{"formula": "rhodochrosite (MnCO3)", "measured": "ordered moment 5 μB (calcite, for Mn)", "xc": "vdW-DF3-opt2", "site-resolved spin magnetic moment of Mn [μ_B]": 4.14}
{"formula": "BaMn2As2", "sg": "I4/mmm", "measured": "ordered moment 3.88 μB (tetragonal ThCr2Si2-type, for Mn, 10 K, neutron powder diffraction)", "xc": "r²SCAN", "site-resolved spin magnetic moment of Mn [μ_B]": 3.94}
{"formula": "FeSi-type MnSi", "measured": "ordered moment 0.4 μB (cubic B20, for Mn, helimagnetic ordered state)", "xc": "rev-vdW-DF2", "site-resolved spin magnetic moment of Mn [μ_B]": 0.95}
{"formula": "pyrophanite (MnTiO3)", "sg": "R-3", "measured": "ordered moment 4.55 μB (trigonal, for Mn, 4.2 K)", "xc": "vdW-DF2", "site-resolved spin magnetic moment of Mn [μ_B]": 3.96}
{"formula": "Na2MnGe2Se6", "sg": "I4/mcm, #140", "xc": "revPBE", "site-resolved spin magnetic moment of Mn [μ_B]": 4.21}
{"formula": "h-YMnO3", "sg": "P63cm, #185", "case": "using the r2SCAN+U-optimized structure", "measured": "ordered moment 3.24 μB (hexagonal, for Mn, 6 K, neutron powder diffraction)", "xc": "r2SCAN with its own U and V", "site-resolved spin magnetic moment of Mn [μ_B]": 3.40}
{"formula": "Heusler Mn2VAl", "sg": "Fm-3m", "measured": "ordered moment 1.5 μB (L21, for Mn, 298 K, neutron powder diffraction), ordered moment 0.9 μB (for V, by neutron diffraction)", "xc": "AM05", "site-resolved spin magnetic moment of Mn [μ_B]": 1.26, "site-resolved spin magnetic moment of V [μ_B]": 0.58}